Computed values

When orthorhombic Cu2Pd2In3Sn (Pmm2) is calculated with MACE-MPA-0 (machine-learned potential) (remark: without LO-TO splitting), the highest optical phonon frequency at Γ is 164 cm⁻¹.
We ran GGA-PBEsol on MgHgBeS3 (P3m1) (remark: without LO-TO splitting) and found that its highest optical phonon frequency at Γ is 599 cm⁻¹.
We ran vdW-DF-cx on rhombohedral BaPbI (R-3m) (remark: without LO-TO splitting) and found that its highest optical phonon frequency at Γ is 120 cm⁻¹.
When In2SnF6 (Fm-3m) is calculated with GGA-PBEsol (remark: without LO-TO splitting), the highest optical phonon frequency at Γ is 539 cm⁻¹.
We ran GGA-PBEsol on monoclinic CrNb4 (C2/m) (remark: without LO-TO splitting) and found that its highest optical phonon frequency at Γ is 225 cm⁻¹.
When orthorhombic PdAu5Ni4 (Cmmm) is calculated with PET-OMat-S (machine-learned potential) (remark: without LO-TO splitting), the highest optical phonon frequency at Γ is 218 cm⁻¹.
We ran PET-OMAD-S (machine-learned potential) on orthorhombic MgHg3S2Se2 (Fmm2) (remark: without LO-TO splitting) and found that its highest optical phonon frequency at Γ is 330 cm⁻¹.
When BaPdO3 (P63mc) is calculated with GGA-PBEsol (remark: without LO-TO splitting), the highest optical phonon frequency at Γ is 601 cm⁻¹.
When Lu2Pt2In (P4/mbm) is calculated with HSE06 (remark: without LO-TO splitting), the highest optical phonon frequency at Γ is 146 cm⁻¹.
When orthorhombic PZT 50/50 (Pmm2) (under biaxial strain of +1.5% in the (001) plane) is calculated with GGA-PBEsol (remark: without LO-TO splitting), the highest optical phonon frequency at Γ is 688 cm⁻¹.
We ran SevenNet-l3i5 (machine-learned potential) on tetragonal Rb2TiH5 (P4/mmm) (remark: without LO-TO splitting) and found that its highest optical phonon frequency at Γ is 1735 cm⁻¹.
We ran EAM (force field) on tetragonal Ti2Al3 (I4/mmm) (remark: doubtful: it relaxed to a cell whose proportions differ from the given one's by over 8%; without LO-TO splitting) and found that its highest optical phonon frequency at Γ is 266 cm⁻¹.
When rhombohedral Ta2Al3Ti2 (R-3m) is calculated with EAM (force field) (remark: without LO-TO splitting), the highest optical phonon frequency at Γ is 256 cm⁻¹.
We ran MACE-MPA-0 (machine-learned potential) on ScPtAuAl (F-43m) (remark: without LO-TO splitting) and found that its highest optical phonon frequency at Γ is 238 cm⁻¹.
We ran GGA-PBEsol on trigonal Rb2Pb2PAs (P3m1) (remark: without LO-TO splitting) and found that its highest optical phonon frequency at Γ is 259 cm⁻¹.
When tetragonal InMoIr2 (P4/mmm) is calculated with PET-MAD-S 1.6 (machine-learned potential) (remark: without LO-TO splitting), the highest optical phonon frequency at Γ is 222 cm⁻¹.
We ran PET-OMat-S (machine-learned potential) on orthorhombic Cd2LuPt (Cmcm) (remark: without LO-TO splitting) and found that its highest optical phonon frequency at Γ is 151 cm⁻¹.
We ran r²SCAN on WZ indium phosphide (remark: without LO-TO splitting) and found that its highest optical phonon frequency at Γ is 332 cm⁻¹. When InP (F-43m) is measured, the highest zone-centre phonon is 304 cm⁻¹ (at room temperature, by Raman scattering, on a single crystal).
When tetragonal Ir2NiSn (P4/mmm) is calculated with GGA-PBEsol (remark: without LO-TO splitting), the highest optical phonon frequency at Γ is 224 cm⁻¹.
When rhombohedral SbN3 (R3) is calculated with MACE-MPA-0 (machine-learned potential) (remark: without LO-TO splitting), the highest optical phonon frequency at Γ is 748 cm⁻¹.
When orthorhombic Cu3GeS4 (Pmn2_1) is calculated with MACE-MPA-0 (machine-learned potential) (remark: without LO-TO splitting), the highest optical phonon frequency at Γ is 319 cm⁻¹.
We ran Stillinger-Weber (force field) on rhombohedral Zn4SSe2Te (R3m) (remark: without LO-TO splitting) and found that its highest optical phonon frequency at Γ is 424 cm⁻¹.
When TiCoNi2 (P4/mmm) is calculated with GGA-PBEsol (remark: without LO-TO splitting), the highest optical phonon frequency at Γ is 291 cm⁻¹.
We ran PET-OMat-S (machine-learned potential) on monoclinic Ca2Fe2Ga2C (C2/m) (remark: without LO-TO splitting) and found that its highest optical phonon frequency at Γ is 788 cm⁻¹.